Simulation summary

PET-OMat-S (machine-learned potential) predicts that stannite ZnCu2GeTe4 (+1.5% axial strain in the [001] direction) has a lowest optical phonon at the zone centre (negative if imaginary) of 51.34 cm⁻¹.

r2SCAN predicts that ilmenite BiNaO3 [R-3] has a calculated band gap of 1.67 eV. In experiments on it, the band gap is 2.6 eV.

LDA gives MnPt4Ni3 [P4mm] a density of states within about 0.2 eV of the Fermi level of 1.532 states/eV per atom, a spin polarisation near the Fermi level of -11.08 % and a largest spin moment on one atom of 3.228 μB.

PBE+D3(BJ) predicts that 3R-MoS2 has a static permittivity of 13.2. In experiments on MoS2 (2H, P63/mmc), the static permittivity is 6.28 (along c, infrared reflectivity).

HSE06@PBE gives ordered InGa0.5Al0.5O3 [Cm] (under biaxial strain of -2.4% in the (100) plane) a calculated smallest direct gap of 3.484 eV.

HSE06@PBE predicts that BAl2N3 [P3m1] (6 GPa) has a calculated band gap of 4.34 eV.

PBE predicts that Al2GaN3 [Cm] (Cm configuration, 44% heteroatomic pairs) has a calculated smallest direct gap of 3.149 eV. When Al2GaN3 (alloy, P63mc) is measured, the band gap is 4.87 eV (film, optical transmittance and reflectance).

LDA gives ordered Ge0.5Si0.5O2 [Cm] (Cm configuration, 50% heteroatomic pairs) (remark: doubtful: it includes the strain energy of another functional's geometry) an energy of formation of -2.44 eV/atom.

PBE+U predicts that Al7CrBi4O18 [P2] has an energy of formation of -2.77 eV/atom.

MACE-MPA-0 (machine-learned potential) predicts that InKS2 [R-3m] has a volume of 24.6 Å³/atom. Experiment gives InKS2 (C2/c) a volume of 27.91 Å³/atom (diffraction).

LDA predicts that a 2D sheet of Sb2SeTe2 (biaxially strained in plane by +2.4%) (remark: doubtful) has an ionization energy of 5.29 eV.

LDA gives MgCdF4 [Cmmm] (-3% biaxial strain in the (010) plane) an energy relative to the unstrained cell of 21.30 meV/atom and a mean in-plane stress, positive in tension of -9.617 GPa.

mBJ gives SnHfO4 [Pnc2] (remark: doubtful) a hole mass (harmonic mean over directions) of 2.646 m_e.

PBEsol predicts that Cd3Mg3S4Se2 [Cm] (applied [010]–[001] shear of +2.25%) has a calculated band gap of 0.51 eV.

LDA gives L12 MnPd3 [Pm-3m] a density of states within about 0.2 eV of the Fermi level of 1.067 states/eV per atom, a spin polarisation near the Fermi level of -0.94 % and a largest spin moment on one atom of 3.732 μB. Measurements on MnPd3 (long-period Cu3Au-type superlattice, I4/mmm) find an ordered moment of 4.1 μB (powder, for Mn, neutron diffraction).

PBEsol gives cuprite-type Ag2O (under biaxial strain of -1.6% in the (001) plane) (remark: without LO-TO splitting) a top optical phonon of 578 cm-1. In experiments on unstrained Ag2O (Pn-3m), the highest zone-centre phonon is 540 cm⁻¹ (powder, 300 K, far-infrared absorption).

LAK predicts that ScPb2TaO6 [Pmm2] has a volume of 14.3 Å³/atom.

PBE+D3 gives ordered Ga0.25Al0.75N [P-43m] (under biaxial strain of +1.6% in the (001) plane) a mean electron mass of 0.46 m_e.

PET-OMAD-S (machine-learned potential) gives zinc-blende GaSb [F-43m] a shear modulus (Hill average) of 26.07 GPa, a Young's modulus (Hill average) of 66.22 GPa and an energy relative to the wurtzite structure of -3.36 meV/atom. Measurements on GaSb (F-43m) find a shear modulus of 34.2 GPa (isotropic average of measured elastic constants) and a Young's modulus of 88 GPa (zincblende, isotropic polycrystal average).

SevenNet-l3i5 (machine-learned potential) predicts that CsPbClBr2 [P4/mmm] has a volume of 41.5 Å³/atom.

r2SCAN+D3(BJ) gives TaTiV2O8 [Cm] (-2% biaxial strain in the (001) plane) a net moment of 0.25 μB/atom.

LDA predicts that CaGe2 [P6/mmm] has a volume of 22.0 Å³/atom.

PET-OMat-S (machine-learned potential) gives AlB2-type ZrB2 [P6/mmm] (remark: without LO-TO splitting) a top optical phonon of 748 cm-1.

PBE+U predicts that CrEu2C2 [Pnma] has a calculated gap between filled and empty bands at the mesh's k-points, which can be wider than the band gap (0 if under 0.1 eV) of 0.00 eV.